Calculated properties

24R-silicon carbide, Se incorporated on the C sublattice (Se_C) (site 7 of 8), Se doping level: 3.12%; HSEsol; theoretical largest gap near EF 0.666 eV; theoretical energy gap between occupied and unoccupied states 0.666 eV [lab value: undoped SiC (24-layer polytype, R3m): band gap = 2.73 eV (optical)]
fergusonite gadolinium tantalate in C2/c, vanadium incorporated on the Ta sublattice, 1 of 4 replaced; DFT-HSE06; theoretical largest gap near EF 4.507 eV; theoretical energy gap between occupied and unoccupied states 4.507 eV; net magnetic moment of the simulation cell (spin only) 28 μ_B; largest atomic spin magnetic moment 6.949 μ_B
PbCd5S2Se4 in Cm, neutral Cd vacancy defect (Vac_Cd) (site 2 of 5), 36-atom host supercell; DD-r2SCANH; theoretical largest gap near EF 2.155 eV; theoretical energy gap between occupied and unoccupied states 2.155 eV
CN in Pnnm, Co substituting for C, 1 in 16; SCAN+rVV10 (remark: doubtful); theoretical largest gap near EF 1.135 eV
Zr3GeO8 in I-42m, C incorporated on the O sublattice (C_O) (4-fold site), 1 of 16 replaced; DFT-HSE06; theoretical largest gap near EF 2.632 eV; theoretical energy gap between occupied and unoccupied states 2.632 eV; net magnetic moment of the simulation cell (spin only) 2 μ_B
BeCu2SiS4 in I-42m, Pb incorporated on the Cu sublattice (Pb_Cu), 1 of 10 replaced; OFR2; theoretical largest gap near EF 1.312 eV; theoretical energy gap between occupied and unoccupied states 0.000 eV
β-iron(II) sulfate, Al incorporated on the Fe sublattice (Al_Fe), 1 of 8 replaced; DFT-HSE06 (remark: doubtful); theoretical largest gap near EF 2.294 eV
Cs2AgNbSe4 in Fddd, Sn incorporated on the Nb sublattice (Sn_Nb), 1 of 4 replaced; DFT-HSE06; theoretical largest gap near EF 2.396 eV; theoretical energy gap between occupied and unoccupied states 0.000 eV; net magnetic moment of the simulation cell (spin only) 1 μ_B; largest atomic spin magnetic moment 0.103 μ_B
ThSnI6 in P-31c, Y substituting for Th, 1 in 4; DFT-r2SCAN; theoretical largest gap near EF 2.062 eV; theoretical energy gap between occupied and unoccupied states 0.000 eV
Zn8SSe7 in R3m, neutral S antisite on the Se site (S_Se) (site 7 of 7), 48-atom host supercell; SOGGA11; theoretical largest gap near EF 1.625 eV; theoretical energy gap between occupied and unoccupied states 1.625 eV
BiSb5Se2Te7 in P3m1; optB88-vdW; theoretical largest gap near EF 0.251 eV; theoretical energy gap between occupied and unoccupied states 0.251 eV
wolframite indium tantalate in P2/c, Tl incorporated on the In sublattice (Tl_In), Tl doping level: 12.5%; DFT-HSE06; theoretical largest gap near EF 4.759 eV; theoretical energy gap between occupied and unoccupied states 4.759 eV
Zr2TiSiO8 in Cmm2, neutral Ti vacancy defect (Vac_Ti), 48-atom host supercell; RS-DDH; theoretical largest gap near EF 2.022 eV; theoretical energy gap between occupied and unoccupied states 2.022 eV; net magnetic moment of the simulation cell (spin only) 4 μ_B; largest atomic spin magnetic moment 0.741 μ_B
LaLuSc2O6 in Imm2, N incorporated on the O sublattice (N_O) (site 3 of 3), 1 of 18 replaced; HISS (remark: doubtful); theoretical largest gap near EF 3.100 eV
MgH4O2I2 in C2/m, S incorporated on the I sublattice (S_I), 1 of 6 replaced; GW (G0W0@r2SCAN) (remark: doubtful); theoretical largest gap near EF 3.231 eV
B8 magnesium telluride, Ti incorporated on the Mg sublattice (Ti_Mg), 1 of 36 replaced; ωB97X (remark: doubtful); theoretical largest gap near EF 5.394 eV; theoretical energy gap between occupied and unoccupied states 5.394 eV [lab value: undoped MgTe (zincblende, F-43m): band gap = 3.4 eV (direct, low temperature)]
Cs2TlSb in Imm2, As incorporated on the Sb sublattice (As_Sb), 1 of 9 replaced; M06-SX (remark: doubtful); theoretical largest gap near EF 0.516 eV; theoretical energy gap between occupied and unoccupied states 0.516 eV
RbKMgH4 in I4mm, neutral Rb-on-K antisite, 63-atom cell; vdW-DF-cx; theoretical largest gap near EF 3.427 eV; theoretical energy gap between occupied and unoccupied states 3.427 eV
ScAlN2 in Pm, Ga incorporated on the Al sublattice (Ga_Al) (site 3 of 4), 1 of 8 replaced; DFT-HSE06; theoretical largest gap near EF 4.420 eV; theoretical energy gap between occupied and unoccupied states 4.420 eV
rhombohedral BiAlO3 in R3c, Cu incorporated on the Al sublattice (Cu_Al), 1 of 8 replaced; LC-ωPBE (remark: doubtful); theoretical largest gap near EF 6.607 eV
Sr2MnTe2F2 in P-4m2; DFT-HSE06; theoretical largest gap near EF 2.605 eV; theoretical energy gap between occupied and unoccupied states 2.605 eV; largest atomic spin magnetic moment 4.530 μ_B
AsOF in P2_1/c, P incorporated on the As sublattice (P_As), 1 of 8 replaced; rVV10; theoretical largest gap near EF 3.519 eV; theoretical energy gap between occupied and unoccupied states 3.519 eV
4H-germanium carbide, neutral Ge vacancy defect (Vac_Ge) (site 1 of 2), 32-atom host supercell; B1WC; theoretical largest gap near EF 0.865 eV; theoretical energy gap between occupied and unoccupied states 0.000 eV
majindeite (Mg2Mo3O8); MGGAC (remark: doubtful: this method may have relaxed the cell to another structure than the given one); theoretical largest gap near EF 1.137 eV; theoretical energy gap between occupied and unoccupied states 1.137 eV